Li2C2H2N10·3H2O (P-1): calculated and measured properties

### Volume
| source | value | notes |
|---|---|---|
| r2SCAN+rVV10 | 9 Å³/atom | calculated |
| r2SCAN+D4 | 9.1 Å³/atom | calculated |
| measured | 9.37 Å³/atom | 100 K, diffraction |